First-principles data

We ran PBEsol on ordered Mg$_{0.5}$Zn$_{0.5}$O (C2/m, no. 12) (pressure: 2.5 GPa) and found that its volume is 9.4 Å^3/atom.

We ran LDA on D022 Ni$_{3}$Ta ((100) plane strained biaxially by +2.4%) and found that its volume is 11.8 Å^3/atom. In the lab, unstrained Ni3Ta (I4/mmm) shows a volume of 12.26 Å³/atom (diffraction).

We ran BLYP on CuSbS (Pnma) and found that its volume is 25.1 Å^3/atom.

When Sc2TiZnN (P4/mmm) is calculated with HISS, the volume is 15.6 Å^3/atom.

When Zr$_{3}$Sb$_{2}$ (R$\bar{3}$m, no. 166) is calculated with MACE-MPA-0 (machine-learned potential), the volume is 24.8 Å^3/atom.

We ran PET-OMat-S (machine-learned potential) on Sr3Zn3BiAs2H3 (R3) (at 7.5 GPa) and found that its volume is 17.8 Å^3/atom.

We ran r2SCAN on PbSn$_{2}$Ca$_{3}$Te$_{6}$ (C2/m, no. 12) and found that its volume is 33.0 Å^3/atom.

When HfCuZn2 (F-43m) is calculated with PBEsol, the volume is 14.7 Å^3/atom.

When ordered Ba$_{0.75}$Sr$_{0.25}$O (Cmmm, no. 65) is calculated with r2SCAN, the volume is 20.3 Å^3/atom.

We ran r2SCAN on Ti$_{4}$CN (I$\bar{4}$m2, no. 119) and found that its volume is 13.0 Å^3/atom.

We ran SCAN+rVV10 on rhombohedral Bi2Te3 (R-3m) and found that its volume is 34.2 Å^3/atom. Experimentally, Bi2Te3 (R-3m) has a volume of 33.87 Å³/atom (diffraction).

We ran PET-OMat-S (machine-learned potential) on CdHg4Se4Te (Imm2) and found that its volume is 31.9 Å^3/atom.

We ran PET-OMat-S (machine-learned potential) on PbZrO3 (P21/m) (at 4 GPa) and found that its volume is 13.8 Å^3/atom. Experiment gives PbZrO3 (Pbam) at ambient pressure a volume of 14.25 Å³/atom (300 K, diffraction).

We ran PET-OMAD-S (machine-learned potential) on ordered In$_{0.25}$Al$_{0.75}$Sb (I$\bar{4}$2m, no. 121) ((100) plane strained biaxially by -2%) and found that its volume is 29.7 Å^3/atom.

When NiCoNbSi$_{2}$ (F222, no. 22) is calculated with r2SCAN (remark: doubtful), the volume is 12.7 Å^3/atom.

We ran r2SCAN on HgSiN$_{2}$ (I$\bar{4}$2d, no. 122) and found that its volume is 12.2 Å^3/atom.

When zinc-blende CdTe (F-43m) (+1% biaxial strain in the (110) plane) is calculated with r2SCAN, the volume is 35.6 Å^3/atom. Experiment gives unstrained CdTe (F-43m) a volume of 34.01 Å³/atom (diffraction).

We ran PET-OMAD-S (machine-learned potential) on 2H delafossite AlAgO$_{2}$ and found that its volume is 11.0 Å^3/atom. In experiments on it, the volume is 11.09 Å³/atom (diffraction).

We ran SevenNet-l3i5 (machine-learned potential) on SnMnAg$_{2}$Se$_{4}$ (I$\bar{4}$2m, no. 121) and found that its volume is 27.7 Å^3/atom.

We ran SCAN+rVV10 on ZnCsSbBr$_{4}$Cl$_{2}$ (C2, no. 5) and found that its volume is 35.5 Å^3/atom.

We ran PBEsol on YLiSe$_{2}$ (I4$_{1}$/amd, no. 141) and found that its volume is 22.4 Å^3/atom.

When Ta$_{2}$SrBa$_{3}$O$_{9}$ (P$\bar{3}$m1, no. 164) is calculated with r²SCAN+D3(BJ)-ATM, the volume is 15.4 Å^3/atom. Experimentally, Ta2SrBa3O9 (P63/mmc) has a volume of 16.34 Å³/atom (diffraction).

When Zr2TiNi (P4mm) is calculated with r2SCAN, the volume is 18.1 Å^3/atom.

We ran HISS on ZnRh2NiC (P4/mmm) and found that its volume is 11.7 Å^3/atom.